Calculated properties

PET-MAD-S 1.6 (machine-learned potential) predicts that tetragonal Nb8Ni2SiSn in No. 89 (+2.25% biaxial strain in the (110) plane) has a strain energy of 13.90 meV per atom and an avg. in-plane stress (+ = tension) of 5.694 GPa.
RPBE+D3 predicts that tetragonal CNa2SeZn2 in No. 99 has a m_h* (harmonic average over directions) of 0.812 m_e.
DFT (PBE) predicts that wurtzite indium(III) antimonide in No. 186 (remark: doubtful) has a Voigt–Reuss–Hill shear modulus of 17.98 GPa, a Hill-averaged Young's modulus of 46.40 GPa, an elastic stiffness constant C11 of 62.77 GPa, an elastic stiffness constant C12 of 29.13 GPa, an elastic stiffness constant C13 of 18.32 GPa and an elastic stiffness constant C33 of 75.35 GPa. In the lab, InSb (zincblende, F-43m) shows a shear modulus of 24.2 GPa (isotropic polycrystal average) and a Young's modulus of 61.9 GPa (isotropic polycrystal average).
DFT (PBE) predicts that Sr2GaSbO6 in I4/m (remark: doubtful: it includes the strain energy of another functional's geometry) has a relative energy E_rel (reference: P4/mbm structure) of -13.89 meV per atom.
PBE+D3(BJ) predicts that trigonal HfS4Zr in No. 164 (-2.4% uniaxial strain along [1-100]) has an ε(0) of 35.0.
DFT (PBEsol) predicts that ZrS2 in P42/nmc (remark: without LO-TO splitting) has a maximum zone-center phonon frequency (no LO-TO splitting) of 369 cm-1. In the lab, ZrS2 (1T trigonal, P-3m1) shows a highest zone-centre phonon of 334 cm⁻¹ (300 K, micro-Raman spectroscopy).
DFT (PBEsol) predicts that tetragonal As4In5P in No. 82 (-1% biaxial strain in the (001) plane) has an a-axis lattice constant of 9.461 angstrom, a lattice constant c of 6.113 angstrom, a calculated density of 5.491 g/cm3, an average nearest-neighbor distance ⟨d_NN⟩ of 2.586 angstrom, a shortest bond length from As to its first coordination sphere of 2.623 angstrom and a longest As bond length in the first coordination shell of 2.629 angstrom.
PBEsol+SOC gives rock-salt PbSe in Fm-3m a volume per atom of 28.2 Å3/atom. Experimentally, PbSe (Fm-3m) has a volume of 28.71 Å³/atom (diffraction).
DFT-LDA predicts that cubic RbAlO2 (rubidium aluminate) in No. 227 (on the lattice of CsAlO2) has a computed band gap E_g of 3.10 eV.
DFT (PBE) gives cubic HfSiO4 (hafnium orthosilicate) in No. 216 an a-axis lattice constant of 8.293 angstrom, a calculated density of 3.151 g/cm3 and an average nearest-neighbor distance ⟨d_NN⟩ of 1.693 angstrom. In the lab, HfSiO4 (tetragonal, I41/amd) shows a density of 7 g/cm³ (298 K).
HSE06@PBE gives a sheet of LiBiCl4 an IP of 8.05 eV.
GFN1-xTB (tight binding) predicts that orthorhombic Al4As3P in No. 25 has a volume per atom of 21.5 Å3/atom.
DFT (PBE) gives cubic CuLa2S6Ti in No. 225 (remark: doubtful: it includes the strain energy of another functional's geometry) a formation energy of -1.25 eV/atom.
EAM (force field) gives trigonal MoTa2 in No. 164 an elastic stiffness constant C44 of 78.22 GPa, a polycrystalline Poisson's ratio ν (Hill average) of 0.325, an isotropic aggregate V_P of 4.748 km s⁻¹, an aggregate shear-wave velocity V_S of 2.418 km s⁻¹ and a θ_D from elastic constants of 313.0 K.
DFT (PBE) predicts that orthorhombic HfMnSi4Zr in No. 63 has a formation energy of -0.59 eV/atom.
r2SCAN meta-GGA gives MgCu6Zn in P4/mmm (+1.6% biaxial strain in the (110) plane) a density of states N(E) averaged over approximately E_F ± 0.2 eV of 0.285 states/eV per atom, a strain energy of 3.975 meV per atom and an avg. in-plane stress (+ = tension) of 3.514 GPa.
DFT (PBEsol) gives tetragonal NiTi2Zn in No. 123 a calculated density of 6.513 g/cm3, an average nearest-neighbor distance ⟨d_NN⟩ of 2.606 angstrom, an a-axis lattice constant of 3.036 angstrom, a lattice constant c of 6.079 angstrom and a mean Ti-site bond distance (CN = 14) of 2.805 angstrom.
DFT (PBE) gives orthorhombic GePtSiTi in No. 26 (+4.5% biaxial strain in the (001) plane) a density of states N(E) averaged over approximately E_F ± 0.2 eV of 0.581 states/eV per atom, a strain energy of 26.34 meV per atom and an avg. in-plane stress (+ = tension) of 5.737 GPa.
DFT (PBEsol) gives cubic CsAu (caesium auride) in No. 221 a computed minimum vertical band gap of 1.331 eV.
DFT (PBEsol) gives trigonal Al3AsP2 in No. 156 (-0.8% biaxial strain in the (0001) plane) (remark: without LO-TO splitting) a maximum zone-center phonon frequency (no LO-TO splitting) of 437 cm-1.
r2SCAN meta-GGA gives orthorhombic Hf3MoN2 in No. 44 (remark: doubtful: it includes the strain energy of another functional's geometry) a formation energy of -1.13 eV/atom.
DFT-LDA predicts that Au2Pb in Fd-3m (remark: doubtful: the k-mesh, or the interpolation on it, may be too coarse) has a Voigt–Reuss–Hill shear modulus of 31.89 GPa, a Hill-averaged Young's modulus of 88.37 GPa, an elastic stiffness constant C11 of 160.6 GPa, an elastic stiffness constant C12 of 112.7 GPa and an elastic stiffness constant C44 of 38.61 GPa.
r2SCAN meta-GGA predicts that cubic Al2Ba in No. 227 has a density of states N(E) averaged over approximately E_F ± 0.2 eV of 0.518 states/eV per atom, a Voigt–Reuss–Hill shear modulus of 32.65 GPa, a Hill-averaged Young's modulus of 78.45 GPa, an elastic stiffness constant C11 of 86.42 GPa, an elastic stiffness constant C12 of 22.45 GPa and an elastic stiffness constant C44 of 33.11 GPa.
DFT (PBEsol) gives Ta2Nb2VN5 in C2/m (at 3 GPa) a density of states N(E) averaged over approximately E_F ± 0.2 eV of 0.461 states/eV per atom.